DFT results

Formula; Symmetry; System; measured; Method; Result
SrMgSb₂; Pnma, #62; -; -; r²SCAN+rVV10; volume 29.8 Å3/atom
Ta₂Sb₅S₁₂; C2/m, #12; -; -; r²SCAN+rVV10; "Vzz at the Ta nucleus -12.4 ×10²¹ V/m²; Ta-site field-gradient asymmetry parameter 0.84; size of the Ta NMR quadrupolar coupling CQ 950 MHz; highest nuclear quadrupole resonance frequency of tantalum 188 MHz"
La4Ga2C; I4/mmm; -; -; r2SCAN; "centre of gravity of the occupied Ga 4p states with respect to the Fermi energy -1.07 eV; occupation n_2p per C atom 3.1; centre of gravity of the occupied C 2p states with respect to the Fermi energy -1.66 eV"
Hf₂Ni₂Zn₃; C2/m, #12; -; -; r2SCAN; "electronic density of states N(EF) with SO coupling 0.52 per eV per atom; atomization energy per atom with SOC 4.05 eV/atom"
Cs₃NpBr₆; P2₁/c, #14; -; -; r²SCAN+U; occupied Br 4p band centre relative to the VBM -2.28 eV
Sc6AgAl5; Cmmm; -; -; r2SCAN; "bare intraband plasma frequency ħω_p 2.99 eV; smallest eigenvalue of the unscreened plasma frequency tensor 2.80 eV; lowest plasmon frequency 13.97 eV; localized surface plasmon resonance quality factor −ε1/ε2 at 633 nm 0.07; fraction of incident sunlight absorbed by an opaque specimen 45 %; luminous transmittance T_lum for a 10 nm thin film 22 %"
La₂Ir₂Zn; C2/c, #15; -; -; r2SCAN; "occupation n_5d per La atom 2.3; centre of gravity of the occupied La 5d states with respect to the Fermi energy -2.70 eV; occupation n_4f per La atom 0.2; centre of gravity of the occupied La 4f states with respect to the Fermi energy -2.11 eV; occupation n_5d per Ir atom 8.1; centre of gravity of the occupied Ir 5d states with respect to the Fermi energy -2.58 eV"
RaInSb; Pnma, #62; 121Sb Mössbauer spectroscopy; -; r²SCAN+rVV10; "Sb Mössbauer shift δ (w.r.t. InSb) 0.50 mm/s; nuclear quadrupole coupling constant of antimony -12.41 mm/s; Vzz at the Sb nucleus 28.3 ×10²¹ V/m²; Sb-site field-gradient asymmetry parameter 0.32"
Hf2MoSb; P4/mmm; -; -; r2SCAN; "average QTAIM atomic volume of Hf 15.7 Å3; average QTAIM atomic volume of Mo 22.2 Å3; average QTAIM atomic volume of Sb 25.7 Å3"
Ti₃CrCo₂; Cmmm, #65; -; -; r2SCAN; volume 13.6 Å3/atom
Mg₂SbN; P6₃/mmc, #194; -; -; r2SCAN; volume 16.7 Å3/atom
Lu₃Co; Pnma, #62; -; -; r2SCAN; "average QTAIM atomic volume of Lu 21.3 Å3; average QTAIM atomic volume of Co 28.8 Å3"
CoPd₆Cu; P4/mmm, #123; -; -; r2SCAN; "spectral reflectance R(λ) at 450 nm 64 %; spectral reflectance R(λ) at 550 nm 69 %; spectral reflectance R(λ) at 633 nm 71 %; spectral reflectance R(λ) at 650 nm 71 %"
ZnTa₂O₆; P321, #150; -; ZnTa2O6 (Pbcn): volume 11.32 Å³/atom (diffraction); r2SCAN; volume 11.1 Å3/atom
Ta₄NbC₄; I4/m, #87; -; -; r2SCAN; compression modulus 282 GPa
GeSF₂; Pnna, #52; -; -; r²SCAN+rVV10; "conduction-band density-of-states effective mass 0.53 m0; Nc at 300 K 9.7e+18 per cm³; CB1–CB2 separation 0.41 eV; hole effective mass 2.1 m0; mdh* 2.2 m0; effective density of states at the valence band edge at 300 K 8.2e+19 per cm³"
BaV(PO₄)₂; P-1, #2; -; -; r²SCAN+U; "effective density of states at the valence band edge at 300 K 2.5e+20 per cm³; ΔE to next VB (same spin) 1.00 eV; energy distance to the opposite-spin VBM 1.07 eV"
LaHCl₂; P6₃/mmc, #194; -; -; HSE06; computed band gap Eg 5.69 eV
CaAu₂InGa; P4/nmm, #129; -; -; r2SCAN; "real part of the relative permittivity at 633 nm -16; imaginary permittivity ε″ at 633 nm 15"
CaNi₂O₄; P2/c, #13; -; -; r²SCAN+U; "conduction-band density-of-states effective mass 2.1 m0; Nc at 300 K 7.6e+19 per cm³; separation between the lowest conduction band and the next one of the same spin 0.06 eV; energy of the opposite-spin conduction band minimum above the CBM 0.26 eV; hole effective mass 5.3 m0; mdh* 5.1 m0"
Ti₃O; Cmmm, #65; -; -; r2SCAN; "ωp 3.61 eV; Fermi velocity vF (rms) 3.63 ×10⁵ m/s; ρ0λ product 14.5 ×10⁻¹⁶ Ω m²; min. plasma freq. 2.93 eV; max. plasma freq. 4.40 eV; resistivity–mean free path product along the best axis 9.75 ×10⁻¹⁶ Ω m²"
C₁₄H₂₆NiO₆; P-1, #2; -; -; r²SCAN+rVV10; "pressure coefficient of the band gap dE_g/dP -76.0 meV/GPa; computed dE_g/d ln V 0.99 eV; computed volume deformation potential of the minimum direct band gap 0.89 eV; bulk modulus under hydrostatic loading 13.0 GPa"
Ni₂Ga₂Ge; P-3m1, #164; -; -; r2SCAN; "real part of the relative permittivity at 633 nm -1.5; imaginary permittivity ε″ at 633 nm 22"
SrO; P6₃/mmc, #194; -; SrO (Fm-3m): volume 17.01 Å³/atom (diffraction); r2SCAN; volume 16.9 Å3/atom
La₂Co₂Si; C2/c, #15; -; -; r2SCAN; "average QTAIM atomic volume of La 22.3 Å3; average QTAIM atomic volume of Co 17.1 Å3; average QTAIM atomic volume of Si 19.4 Å3"
V₄C₂AsP; P-6m2, #187; -; -; r2SCAN; compression modulus 226 GPa
ScPdB₄; Pbam, #55; -; -; r2SCAN; "real part of the relative permittivity at 633 nm 4.7; imaginary permittivity ε″ at 633 nm 13"
RbK₂GdF₆; C2/m, #12; -; -; r2SCAN; "electron m* at 15° relative to the a axis 0.58 m0; effective electron mass in the b direction 0.59 m0; electron effective mass at 15° from the normal to the ab plane 0.63 m0"
Ba₂InGeSe₅; Cmc2₁, #36; -; -; r²SCAN+rVV10; "average QTAIM atomic volume of Ba 26.7 Å3; average QTAIM atomic volume of In 19.8 Å3; average QTAIM atomic volume of Ge 18.0 Å3; average QTAIM atomic volume of Se 33.6 Å3"
CoSb2; Pnnm; -; -; r2SCAN; electronic density of states N(EF) with SO coupling 0.28 per eV per atom
Mg6Ga2N; Fm-3m; -; -; r2SCAN; "avg. Bader charge (Mg) 1.47 e; avg. Bader charge (Ga) -3.11 e; avg. Bader charge (N) -2.59 e"
Sr₂PdCuGa₄; Amm2, #38; -; -; r2SCAN; product of resistivity and electron mean free path along the least favourable axis 20.0 ×10⁻¹⁶ Ω m²